DFT results

BiYLa₂Te₂ in No. 44 by DFT (PBEsol) (remark: without LO-TO splitting) => highest Γ-point phonon frequency 158 cm^-1
NiRuFe₈ in No. 156 by DFT (PBEsol) => enthalpy of formation 0.05 eV per atom
NiAs-type barium oxide, at 16 GPa by DD-PBE0 => calculated direct band gap 4.018 eV [experimental value: BaO (NaCl type, Fm-3m) at ambient pressure: smallest direct gap 3.98 eV (single crystal, 2 K, direct gap at X point)]
Al₃Rh₄Mg in No. 123 by MGGAC => DOS within ~0.4 eV of E_F 0.183 states/eV per atom
TaBiCa₂O₆ in No. 225 by hybrid DFT (HSE06) => cell volume per atom 15.0 A^3/atom
Co₄P₄Se₃S in No. 146 by HLE16 => calculated E_gap 0.56 eV
BaAl2SnO6 in P4/mmm by DFT (PBEsol) => cell volume per atom 10.7 A^3/atom
PdCs₂F₃I in No. 38 by hybrid DFT (HSE06) => cell volume per atom 27.8 A^3/atom
manganese sulfate in No. 63 by DFT (r2SCAN) (remark: doubtful) => lowest q = 0 optical phonon frequency ν_opt (minus sign if imaginary) 100.1 cm^-1
InLi₂Ce in No. 225 by DFT (PBEsol) => unit-cell parameter a 6.901 Å, density 5.434 g cm⁻³, average nearest-neighbor distance ⟨d_NN⟩ 2.988 Å
CdSiCl₆ in No. 148 by r2SCAN-L => enthalpy of formation -1.11 eV per atom
PbZnCu₂Se₄ in No. 121 by DFT (r2SCAN) => density 6.206 g cm⁻³, average nearest-neighbor distance ⟨d_NN⟩ 2.457 Å, unit-cell parameter a 5.788 Å, cell length c 11.43 Å, mean bond length between the Pb site and its 4 nearest neighbours 2.731 Å
Z phase (CrNbN), +1.6% biaxial strain in the (100) plane by DFT (r2SCAN) => cell volume per atom 11.3 A^3/atom [experimental value: unstrained CrNbN (P4/nmm): volume 11.36 Å³/atom (diffraction)]
C₁₆H₆Cl₂N₄ in No. 14, at 2 GPa by r2SCAN+D3(BJ) (remark: without LO-TO splitting) => highest Γ-point phonon frequency 3219 cm^-1
orthorhombic ZnSiN2 in Pna21 by DD-RSH-CAM => threshold energy for strong absorption (10 per micrometer) 6.763 eV, reflectivity at 589 nm 11.86 %, index of refraction at 589 nm 2.051, 589 nm extinction coefficient 0.000, index of refraction at 193 nm 2.503, 193 nm extinction coefficient 0.122 [experimental value: ZnSiN2 (Pna21): refractive index 2.179 (film, at 676.4 nm, in the basal plane, TE min guided mode, assumed to be n_x)]
TiCrAs2 in Pmc21 by MS-B86bl => DOS within ~0.2 eV of E_F 0.609 states/eV per atom, spin polarization P close to the Fermi level -4.88 %, largest local magnetic moment (spin contribution) 2.682 Bohr magnetons
Y₃PS₂ in No. 15 by DFT (r2SCAN) => density 4.610 g cm⁻³, average nearest-neighbor distance ⟨d_NN⟩ 2.764 Å, unit-cell parameter a 6.833 Å, cell parameter along the b axis 11.84 Å, cell length c 6.837 Å, lattice parameter β (conventional cell) 109.5 deg
chalcopyrite copper aluminum diselenide by DFT-LDA => conduction-band effective mass 0.12 m_0
half-Heusler NiYSb by DFT (r2SCAN) => unit-cell parameter a 6.331 Å, density 7.049 g cm⁻³, average nearest-neighbor distance ⟨d_NN⟩ 2.742 Å, d_min(Ni–first shell) 2.742 Å, longest Ni–neighbour distance in the first coordination sphere 2.742 Å [experimental value: a = 6.312 Å (diffraction)]
tetragonal calcium titanate in No. 140, -0.75% uniaxial strain along [110] by evGW0@r2SCAN => calculated E_gap 4.44 eV [experimental value: unstrained CaTiO3 (orthorhombic, Pnma): band gap 3.6 eV]
NbCo₂Ge₂ in No. 139 by hybrid DFT (HSE06) (remark: without LO-TO splitting) => highest Γ-point phonon frequency 367 cm^-1
C₇H₅IO₂ in No. 4 by DFT-LDA => conduction-band effective mass 4.29 m_0
Sc₂GaB₂P₄N in No. 44 by PET-MAD-S 1.6 (machine-learned potential) => Hill-averaged shear modulus G_H 51.31 GPa, modulus of elasticity (Hill average) 128.7 GPa, ν (Hill average) 0.254, longitudinal sound velocity v_l (polycrystalline) 6.928 km s⁻¹, speed of sound (shear waves, polycrystal) 3.980 km s⁻¹, Debye temperature from elastic constants 518.4 K
Zn₃BeSe₄ in No. 121 by DFT (PBEsol) => cell volume per atom 20.9 A^3/atom
Ti2NbSb in Ama2, -0.75% biaxial strain in the (001) plane by DFT (PBEsol) => cell volume per atom 17.3 A^3/atom
Sn₅MgS₆ in No. 12 by hybrid DFT (HSE06) => enthalpy of formation -0.51 eV per atom
Zn₂PbSe₂Te in No. 71 by DFT (r2SCAN) => cell volume per atom 24.6 A^3/atom
RhCe₂Ge in No. 11 by DFT (PBEsol) => DOS within ~0.2 eV of E_F 2.410 states/eV per atom, spin polarization P close to the Fermi level 23.57 %, largest local magnetic moment (spin contribution) 0.249 Bohr magnetons
AlGaInSb₃ in No. 8, +3% uniaxial strain along [001], other dimensions held by hybrid DFT (HSE06) (remark: without LO-TO splitting) => highest Γ-point phonon frequency 304 cm^-1
cubic strontium chloride by r2SCAN+D3(BJ) => calculated E_gap 5.98 eV [experimental value: band gap 7.5 eV (Cl K and L2)]
Ga3AlTeSe3 in P3m1, at 3 GPa by r2SCAN+D3(BJ) => hole effective mass m_h* harmonically averaged over directions 0.276 m_0
Ga₂BaSe₄ in No. 66 by DFT-LDA => conduction-band effective mass 0.37 m_0